Calculated properties

Calculations on cubic intermetallic Ba2Mg6PdZn (Fm-3m) with r2SCAN meta-GGA yield a zz component of the Ba electric-field-gradient tensor in its principal axis system of 0.00 ×10²¹ V/m², a zz component of the Mg electric-field-gradient tensor in its principal axis system of -2.86 ×10²¹ V/m², an EFG asymmetry parameter η at the Mg site of 0.00, an absolute value of the nuclear quadrupole coupling constant of magnesium of 13.7 MHz, a highest nuclear quadrupole resonance frequency of magnesium of 4.12 MHz and a zz component of the Pd electric-field-gradient tensor in its principal axis system of 0.00 ×10²¹ V/m².

Calculations on Sc2Zn3Al3 (Amm2) with r2SCAN meta-GGA yield a Zn–Al nearest-neighbor distance of 2.75 Å, a Sc–Zn nearest-neighbor distance of 2.85 Å and a Sc–Al nearest-neighbor distance of 2.86 Å.

Calculations on monoclinic Ca2Pt2Si (calcium platinum silicide) (C2/c) with r2SCAN meta-GGA yield a small-sphere absorption in water over the 400–700 nm range of 20 μm²/μm³ and a small-sphere absorption in water over the 700–1350 nm range of 5.1 μm²/μm³.

Calculations on rhombohedral MgAg4As2 (magnesium silver arsenide) (R-3m) with r2SCAN meta-GGA yield a heat of formation of -0.1 eV per atom.

Calculations on monoclinic CsMoO(P2O7) (P21/c) with r²SCAN+U yield a heat of formation of -2.4 eV per atom.

With r²SCAN+U, we obtain for BaMnNpO5 (C2/c) a Mn–O nearest-neighbor distance of 2.02 Å, a Np–O nearest-neighbor distance of 2.03 Å and a Ba–O nearest-neighbor distance of 2.64 Å.

Calculations on triclinic Bi25FeO39 (bismuth iron oxide) (P1) with r²SCAN+U yield a heat of formation of -1.4 eV per atom. Experiment gives Bi25FeO39 (I23) a formation enthalpy of -7701 kJ/mol (298.15 K, solution calorimetry).

With r2SCAN meta-GGA, we obtain for MgHf(SO4)3 (R3c) a ρ of 3.31 g/cm^3.

With r2SCAN meta-GGA, we obtain for tetragonal Hf2Ru5InB2 (hafnium ruthenium indium boride) (P4/mbm) a real relative permittivity (n² − k²) at 633 nm of 12 and an imaginary dielectric function ε2(633 nm) of 16.

With r2SCAN meta-GGA, we obtain for monoclinic BaPd2S4 (barium palladium sulfide) (P21/m) a hole effective mass at 22° from the normal to the ab plane of 1.2 m_e, a m*h,b of 2.4 m_e and a hole effective mass at 22° from the a axis of 3.3 m_e.

With r2SCAN meta-GGA, we obtain for hexagonal intermetallic CaHg2 (P6/mmm) a CIELAB lightness of 83, an a* (CIELAB colour) of 8, a CIE 1976 b* coordinate of 9 and a CIELAB chroma C* of 12.

Calculations on hexagonal HfZrGeC (P-6m2) with r2SCAN meta-GGA yield a single-crystal elastic constant C11 of 276 GPa, a single-crystal elastic constant C12 of 81.7 GPa, a single-crystal elastic constant C13 of 109 GPa, a single-crystal elastic constant C33 of 281 GPa and a single-crystal elastic constant C44 of 111 GPa.